We ran r2SCAN meta-GGA on Bi₂WO₆ [Aea2] (under 8 GPa pressure) and found that its lowest optical phonon at the zone centre (negative if imaginary) is -112.7 cm⁻¹, its mean electronic relative permittivity is 6.090 and its long-wavelength refractive index (mean over directions) is 2.468.
We ran r²SCAN+SOC on Hf2PdSb3 [P-4m2] and found that its volume is 22.1 Å³ per atom.
When La₂SbTe [R-3m] is calculated with r2SCAN meta-GGA, the density is 6.283 g/cm³, the mean distance to the nearest neighbour is 3.247 Å, the lattice constant a is 4.618 Å, the lattice constant c is 22.63 Å and the mean distance from the Sb site to its 6 nearest neighbours is 3.227 Å.
We ran r2SCAN meta-GGA on Ag₂O₃ [Fdd2] and found that its lattice constant a is 10.51 Å, its lattice constant b is 12.92 Å, its lattice constant c is 3.681 Å, its density is 7.012 g/cm³ and its mean distance to the nearest neighbour is 1.984 Å. In experiments on it, a = 10.49, b = 12.869, c = 3.664 Å (diffraction, on the paper's own axes) and the density is 7.084 g/cm³.
When Pb2GeSeTe2 [Imm2] is calculated with r2SCAN meta-GGA, the density is 7.315 g/cm³, the mean distance to the nearest neighbour is 2.947 Å, the lattice constant a is 4.367 Å, the lattice constant b is 6.223 Å, the lattice constant c is 13.72 Å and the mean distance from the Ge site to its 6 nearest neighbours is 3.049 Å.
When MnMg3Se4 [P-42m] is calculated with AM05+U+SOC, the magnetic moment is 0.00 μB per atom.
We ran HSE06 hybrid DFT on ordered Sr₀.₇₅Ca₀.₂₅O₂ [P2] and found that its volume is 14.5 Å³ per atom.
When MgBe2F6 [P-31m] is calculated with r2SCAN meta-GGA, the density is 3.409 g/cm³, the mean distance to the nearest neighbour is 1.769 Å, the lattice constant a is 4.499 Å, the lattice constant c is 4.343 Å and the mean distance from the Be site to its 6 nearest neighbours is 1.739 Å.